Simulation summary

At the WC level, trigonal Mg3Cd3SeTe5 in P3m1 shows a calculated band gap of 1.05 eV.
According to GGA-PBEsol, monoclinic Ge3C in C2/m has a volume of 16.5 Å³ per atom.
At the GGA-PBE level, monoclinic InGaAl4N6 in Cm (-2% biaxial strain in the (010) plane) shows a mean electron mass of 0.26 electron masses.
According to GGA-PBEsol, cubic CdZnGa4O8 in F-43m (+2.4% uniaxial strain along [110], other dimensions held) has a mean distance to the nearest neighbour of 2.013 Å, a shortest distance from Ga to its first shell of neighbours of 1.991 Å and a longest distance from Ga to its first shell of neighbours of 2.057 Å.
According to GGA-PBEsol, rhombohedral LaBiRu2O6 in R32 has a density of states within about 0.2 eV of the Fermi level of 0.555 states/eV per atom, a spin polarisation near the Fermi level of -59.56 % and a largest spin moment on one atom of 0.733 μB.
According to GGA-PBE, hexagonal LaY3Ni2Si6 in P6/mmm has a volume of 19.2 Å³ per atom.
According to GGA-PBEsol, L12 TiPd3 in Pm-3m (on the lattice of FePd3) has a mean Fermi velocity of 2.682 10⁵ m/s.
According to r2SCAN meta-GGA, a sheet of WS2 has an ionization potential of 5.91 eV.
According to GLLB-SC, α-cristobalite GeO2 in P41212 (+1.6% biaxial strain in the (110) plane) has a calculated smallest direct gap of 6.334 eV. When unstrained GeO2 (rutile, P42/mnm) is measured, the band gap is 4.68 eV.
At the r2SCAN meta-GGA level, cubic YH3 in Fm-3m (+1.2% biaxial strain in the (001) plane) shows a volume of 8.6 Å³ per atom. Experiment gives unstrained YH3 (P-3c1) a volume of 9.57 Å³/atom (diffraction).
According to GGA-PBE, triclinic Bi3AsO7 in P-1 has a mean electron mass of 0.95 electron masses.
According to DFT-LDA, hexagonal Sn3As4 in P6_3/m has a volume of 30.5 Å³ per atom.
At the r2SCAN meta-GGA level, VMnAlC in P3m1 (P3m1 order with 33% unlike pairs) (remark: doubtful: it includes the strain energy of another functional's geometry) shows an energy of formation of -0.38 eV per atom.
According to SevenNet-l3i5 (machine-learned potential), rhombohedral Ta5AlSiC3 in R3m (remark: without LO-TO splitting) has a top optical phonon of 588 cm⁻¹.
According to LDA (VWN), orthorhombic LiAlBr4 in Cmmm has a mean electron mass of 0.31 electron masses.
At the GFN1-xTB (tight binding) level, Pb3SeTe2 in C2/m (C2/m order) shows a volume of 28.6 Å³ per atom.